Computed values

* LN (LiNbO3) (C2/m, No. 12): HSE06 computed smallest direct gap 4.54 eV; vs measured: LiNbO3 (R3c): smallest direct gap 3.8 eV (single crystal, optical absorption)
* Li2Ni2TiO5 (Cm, No. 8): r2SCAN+U computed smallest direct gap 1.65 eV
* KAsSeS (Pm, No. 6): HSE06 computed smallest direct gap 0.97 eV
* MgMn(HF2)2F2 (P21/c, No. 14): r2SCAN+U computed smallest direct gap 4.44 eV
* 4H-tin(IV) selenide (P63mc, No. 186): HSE06 computed smallest direct gap 1.18 eV; vs measured: SnSe2 (phase not stated): smallest direct gap 1.97 eV (single crystal, 77 K, allowed direct transitions, n-type, optical absorption)
* CsAgCl3 (I4/mmm): HSEsol computed smallest direct gap 0.41 eV, theoretical density 4.15 g cm⁻³, ΔE vs. competing phases -39 meV/atom
* NaSbTe2 (R-3m): HSE06 computed smallest direct gap 1.47 eV; vs measured: NaSbTe2 (alloy, Fm-3m): band gap 0.47 eV
* Sr2PbF6 (P-3m1): HSE06 computed smallest direct gap 6.44 eV
* Li2MgSiO4 (I-42m): PBEsol computed smallest direct gap 5.10 eV
* rorisite (calcium chloride fluoride): HSE06 computed smallest direct gap 7.29 eV
* indium oxide chloride (InOCl) (R-3m, No. 166): HSEsol computed smallest direct gap 4.06 eV, theoretical density 5.15 g cm⁻³, ΔE vs. competing phases 56 meV/atom; vs measured: InOCl (Pmmn): density 4.64 g/cm³
* LiAgCdO2 (C2/m): HSE06 computed smallest direct gap 2.13 eV
* LuBiO2Se (Cmcm, No. 63): HSE06+D3 computed smallest direct gap 2.90 eV, theoretical density 9.82 g cm⁻³
* Sr3Nb2O8 (R-3m, No. 166): HSE06 computed smallest direct gap 5.88 eV, theoretical density 4.67 g cm⁻³, ΔE vs. competing phases 50 meV/atom
* PSI3 (P21/m, No. 11): HSE06 computed smallest direct gap 2.12 eV
* Rb2MoSe4 (Pnma): HSEsol computed smallest direct gap 1.58 eV, theoretical density 4.24 g cm⁻³, ΔE vs. competing phases 63 meV/atom